Within r2SCAN meta-GGA, monoclinic LiTi$_{2}$C (space group Cm, no. 8) is found to have a volume of 15.3 Å3/atom.
Within EAM (force field), tetragonal TaW$_{4}$ (space group I4/mmm, no. 139) is found to have a volume of 16.2 Å3/atom.
Within optPBE-vdW, Cs2RbKF4 (space group P2/m) is found to have a volume of 24.6 Å3/atom.
trigonal TiSnPtSe$_{6}$ (space group P312, no. 149) (P = 6 GPa) was studied in r²SCAN+rVV10, where its volume equals 21.2 Å3/atom.
Within DFT (PBEsol), cubic W$_{3}$Ti (space group Pm$\bar{3}$n, no. 223) is found to have a volume of 15.8 Å3/atom.
rhombohedral Sr$_{2}$Ir$_{3}$Au (space group R$\bar{3}$m, no. 166) was studied in vdW-DF-cx, where its volume equals 19.5 Å3/atom.
Within DFT (PBEsol), monoclinic CuHg$_{2}$TlTe$_{4}$ (space group Cm, no. 8) is found to have a volume of 32.4 Å3/atom.
orthorhombic Co$_{4}$AlInGaGe (space group Pmm2, no. 25) was studied in HSE06 hybrid DFT (remark: doubtful), where its volume equals 12.8 Å3/atom.
hexagonal Rb$_{2}$NaP (space group P6$_{3}$/mmc, no. 194) ((0001) in-plane biaxial strain of +0.75%) was studied in PET-OMAD-S (machine-learned potential), where its volume equals 33.3 Å3/atom.
Within DFT-LDA, trigonal ZrWS$_{3}$Te (space group P3m1, no. 156) is found to have a volume of 20.6 Å3/atom.
tetragonal NiCoS$_{2}$ (space group P$\bar{4}$m2, no. 115) (+0.5% uniaxial deformation along [100]) was studied in r²SCAN+rVV10, where its volume equals 16.2 Å3/atom.
Sc2O3 (space group P63/mmc) was studied in DFT-LDA, where its volume equals 11.7 Å3/atom. In experiments on Sc2O3 (Ia-3), the volume is 11.96 Å³/atom (diffraction).
Ba4Zn5Bi (space group C2/m) was studied in DFT (PBEsol), where its volume equals 29.2 Å3/atom.
Ba2N2Cl (space group C2/c) was studied in r2SCAN meta-GGA, where its volume equals 23.7 Å3/atom.
orthorhombic RbC (space group Immm, no. 71) was studied in DFT (PBEsol), where its volume equals 29.4 Å3/atom.
Within HISS, ScNb2Al (space group P4/mmm) is found to have a volume of 18.3 Å3/atom.